Crystal, Space group, Case, experiment, Functional, Remark, Result
Mg4Zn3O7, No. 166, -1.5% uniaxial strain along [1-100], -, r2SCAN, -, c lattice constant 51.50 Å; ρ_calc 5.114 g/cm3; mean nearest-neighbour distance 2.090 Å; minimum distance from Zn to its nearest neighbors 2.109 Å; distance from Zn to its farthest first-shell neighbor 2.148 Å; average transverse strain 0.371 %
Ti3V2CN4, No. 166, +1.2% uniaxial strain along [11-20], -, LDA, -, c lattice constant 35.64 Å; ρ_calc 5.856 g/cm3; mean nearest-neighbour distance 2.059 Å; minimum distance from C to its nearest neighbors 2.027 Å; distance from C to its farthest first-shell neighbor 2.035 Å; average transverse strain -0.299 %
Mg3ZnO4, No. 166, +0.5% uniaxial strain along [11-20], -, PBE, -, c lattice constant 29.54 Å; ρ_calc 4.292 g/cm3; mean nearest-neighbour distance 2.125 Å; minimum distance from Zn to its nearest neighbors 2.155 Å; distance from Zn to its farthest first-shell neighbor 2.170 Å; average transverse strain -0.111 %
octalithium plumbate (Li8PbO6), No. 148, -1% biaxial strain in the (11-20) plane, "unstrained Li8PbO6 (R-3): a = 5.543, c = 15.63 Å (diffraction)", PBEsol, -, c lattice constant 15.49 Å; ρ_calc 4.359 g/cm3; mean nearest-neighbour distance 1.922 Å; minimum distance from O to its nearest neighbors 1.861 Å; distance from O to its farthest first-shell neighbor 2.207 Å; strain along the (11-20) plane normal 0.769 %
TiTaC2, P4/mmm, +1% uniaxial strain along [100], -, PBEsol, -, c lattice constant 4.366 Å; ρ_calc 9.958 g/cm3; mean nearest-neighbour distance 2.183 Å; minimum distance from Ta to its nearest neighbors 2.183 Å; distance from Ta to its farthest first-shell neighbor 2.197 Å; average transverse strain -0.220 %
MnTe, P63/mmc, +1% biaxial strain in the (11-20) plane, "unstrained MnTe (NiAs type, P63/mmc): a = 4.132, c = 6.712 Å", PBEsol, doubtful, c lattice constant 6.251 Å; distance from Mn to its farthest first-shell neighbor 3.126 Å
GaAl2P3, No. 119, -1% biaxial strain in the (100) plane, -, PBEsol, -, c lattice constant 16.20 Å; ρ_calc 2.986 g/cm3; mean nearest-neighbour distance 2.349 Å; minimum distance from Al to its nearest neighbors 2.349 Å; distance from Al to its farthest first-shell neighbor 2.361 Å; strain along the (100) plane normal 0.650 %
B11 TiCu, -, -0.8% uniaxial strain along [100], "unstrained TiCu (amorphous): density 6.25 g/cm³; unstrained TiCu (γ, B11, P4/nmm): a = 3.12, c = 5.9 Å", PBE, -, c lattice constant 5.943 Å; ρ_calc 6.402 g/cm3; mean nearest-neighbour distance 2.606 Å; minimum distance from Ti to its nearest neighbors 2.644 Å; distance from Ti to its farthest first-shell neighbor 3.170 Å; average transverse strain 0.294 %
Al5P2As3, No. 119, -1% uniaxial strain along [100], -, PBEsol, -, c lattice constant 28.10 Å; ρ_calc 3.213 g/cm3; mean nearest-neighbour distance 2.406 Å; minimum distance from P to its nearest neighbors 2.381 Å; distance from P to its farthest first-shell neighbor 2.389 Å; average transverse strain 0.260 %
Lu2Ge2O5, No. 164, at 3 GPa, -, PBE, doubtful, c lattice constant 12.63 Å; ρ_calc 7.643 g/cm3; volume change -8.767 %
NiAs-type titanium monosulphide, -, -1.5% uniaxial strain along [11-20], "unstrained TiS (P63/mmc): a = 3.3, c = 6.44 Å (diffraction); unstrained TiS (hexagonal, P63/mmc): density 4.46 g/cm³ (theoretical density)", PBEsol, -, c lattice constant 6.435 Å; ρ_calc 4.675 g/cm3; mean nearest-neighbour distance 2.444 Å; minimum distance from Ti to its nearest neighbors 2.444 Å; distance from Ti to its farthest first-shell neighbor 2.452 Å; average transverse strain 0.404 %
Sr2CaTi2O7, No. 107, +1.5% biaxial strain in the (100) plane, -, PBE, -, c lattice constant 20.46 Å; ρ_calc 4.440 g/cm3; mean nearest-neighbour distance 2.112 Å; minimum distance from Ca to its nearest neighbors 2.429 Å; distance from Ca to its farthest first-shell neighbor 2.790 Å; strain along the (100) plane normal -0.860 %
W3MoO12, No. 75, -1.2% biaxial strain in the (100) plane, -, PBEsol, -, c lattice constant 7.789 Å; ρ_calc 6.575 g/cm3; mean nearest-neighbour distance 1.827 Å; minimum distance from W to its nearest neighbors 1.756 Å; distance from W to its farthest first-shell neighbor 1.906 Å; strain along the (100) plane normal 0.319 %
Tl6Sb5Bi, No. 115, -2% uniaxial strain along [100], -, PBE, -, c lattice constant 20.70 Å; ρ_calc 7.143 g/cm3; mean nearest-neighbour distance 2.944 Å; minimum distance from Tl to its nearest neighbors 2.934 Å; distance from Tl to its farthest first-shell neighbor 3.010 Å; average transverse strain 0.684 %
K4ZnBiAs, R3m, -1% biaxial strain in the (10-10) plane, -, PBE, -, c lattice constant 28.13 Å; ρ_calc 2.910 g/cm3; mean nearest-neighbour distance 3.033 Å; minimum distance from As to its nearest neighbors 2.309 Å; distance from As to its farthest first-shell neighbor 2.309 Å; strain along the (10-10) plane normal 0.579 %
PbSiP2, No. 160, +1.6% biaxial strain in the (0001) plane, -, PBE+D3(BJ), doubtful, c lattice constant 25.16 Å